Computed values

[LDA] CoSnSb2 (R3m, No. 160): E_form = 0.3 eV atom⁻¹
[r2SCAN] MgSc2GeO6 (P21/c, No. 14): E_form = -3.1 eV atom⁻¹
[rSCAN] Cs2GeCl3I3 (R3m, No. 160) (remark: doubtful: it includes the strain energy of another functional's geometry): E_form = -1.3 eV atom⁻¹
[MACE-MPA-0 (machine-learned potential)] Pb3HgTe4 (R3m, No. 160): E_form = -0.2 eV atom⁻¹
[SCAN] Cr2HfCN2 (I4/mmm, No. 139) (remark: not the ground state; doubtful: it includes the strain energy of another functional's geometry): E_form = -0.9 eV atom⁻¹
[WC] HgMnTe2 (P-3m1, No. 164) (remark: doubtful: it includes the strain energy of another functional's geometry): E_form = -0.1 eV atom⁻¹
[WC] Mg3ZnO4 (Cmmm, No. 65): E_form = -2.6 eV atom⁻¹
[r2SCAN] SnGeO4 (F-43m, No. 216): E_form = -1.5 eV atom⁻¹
[MS2] ditantalum silicide (I4/mcm, No. 140) (remark: doubtful: it includes the strain energy of another functional's geometry): E_form = -0.5 eV atom⁻¹ [experiment: formation enthalpy -30.7 kcal/mol (tetragonal)]
[PBEsol] boron nitride (P-6m2, No. 187) (remark: doubtful: it includes the strain energy of another functional's geometry): E_form = -1.3 eV atom⁻¹ [experiment: BN (hexagonal (graphite-like), P63/mmc): formation enthalpy -254 kJ/mol]
[PBE] Rb2PbSnCl6 (P4/mmm, No. 123): E_form = -1.5 eV atom⁻¹
[SevenNet-0 (machine-learned potential)] CuPSe2 (R3m, No. 160): E_form = 0.0 eV atom⁻¹
[PET-OMat-S (machine-learned potential)] NbTa5IrPt (Pmm2): E_form = -0.5 eV atom⁻¹
[r2SCAN+rVV10] Ga3Al4As7 (R3m, No. 160), R3m order with 14% unlike pairs (remark: doubtful: it includes the strain energy of another functional's geometry): E_form = -0.5 eV atom⁻¹
[r2SCAN] BaPbSn2O6 (P4/mmm, No. 123): E_form = -2.0 eV atom⁻¹
[PBEsol] WC-type niobium(III) nitride (P-6m2, No. 187): E_form = -1.6 eV atom⁻¹ [experiment: NbN (ε, hexagonal, P63/mmc): formation enthalpy -234 kJ/mol]
[MACE-MPA-0 (machine-learned potential)] LiPd (P-6m2, No. 187): E_form = -0.4 eV atom⁻¹
[rev-vdW-DF2] PbMgSSe (Amm2, No. 38): E_form = -0.8 eV atom⁻¹
[r2SCAN] Ba2Hf7S16 (R-3, No. 148) (remark: doubtful: it includes the strain energy of another functional's geometry): E_form = -1.9 eV atom⁻¹
[r2SCAN] NbZr5N6 (C2/m, No. 12) (remark: doubtful: it includes the strain energy of another functional's geometry): E_form = -1.9 eV atom⁻¹
[vdW-DF-cx] Ba2SrZr3O9 (Amm2, No. 38) (remark: doubtful: it includes the strain energy of another functional's geometry): E_form = -3.6 eV atom⁻¹
[PBE] Li3In2 (R-3m, No. 166): E_form = -0.3 eV atom⁻¹ [experiment: formation enthalpy -130.5 kJ/mol (298 K, solution calorimetry in liquid tin)]
[PBEsol] GaAl2B3As6 (P3m1, No. 156): E_form = 0.0 eV atom⁻¹
[rSCAN] rock-salt hafnium(IV) carbide (Fm-3m, No. 225): E_form = -1.2 eV atom⁻¹ [experiment: formation enthalpy -55 kcal/mol (cubic face-centered)]